Calculated properties

Cu2In2SiS6 (Cc, no. 9) | HSE06 | net spin moment: 0.00 Bohr magnetons per atom
Na2Ba2UO2S4 (P-1, no. 2) | r²SCAN+rVV10 | volume: 23.0 Å³ per atom; vs expt.: volume = 22.92 Å³/atom (100 K, diffraction)
ScCoC2 (Amm2, no. 38) | r²SCAN | shear modulus μ: 103.2 GPa | Young's modulus of elasticity: 263 GPa
Ta3Sn (Pm-3n) | anisotropic Eliashberg theory in r²SCAN | Tc (anisotropic Eliashberg, r2SCAN): 19.6 K; vs expt.: superconducting temperature = 8.4 K (A15, highest reported, composition may deviate from 3:1)
GaSBr (Pnma, no. 62) | r²SCAN+rVV10 | formation energy: -0.85 eV/atom
Cs2PbCl2F2 (I4/mmm) | r²SCAN | ε_inf: 2.86
tetragonal PbTiO3 (P4mm) | DD-RSH-CAM with spin-orbit coupling | calculated minimum direct energy gap less the fundamental gap with the dielectric-dependent range-separated hybrid DD-RSH-CAM: 0.24 eV
Sc3Zr2Bi3 (P6_3/mcm, no. 193) | PBE | volume: 24.5 Å³ per atom
Ag2BiI5 (I4/m, no. 87) | r²SCAN+rVV10 | volume: 36.8 Å³ per atom
MoAlB4 (P6/mmm, no. 191) | LDA | TDDFT absorption depth at 30.4 nm: 17.0 nm | TDDFT absorption depth at 58.4 nm: 7.7 nm | TD-DFT reflectivity R at λ = 30.4 nm: 1.01 % | TD-DFT reflectivity R at λ = 58.4 nm: 30.7 %
CaTc2Si2 (I4/mmm, no. 139) | r²SCAN | theoretical density: 5.58 g/cc | cohesive energy Ec: 5.28 eV/atom | density of states at the Fermi level: 0.496 per eV per atom
UOBr4 (I4/m) | r²SCAN+D4 | formation energy: -1.71 eV/atom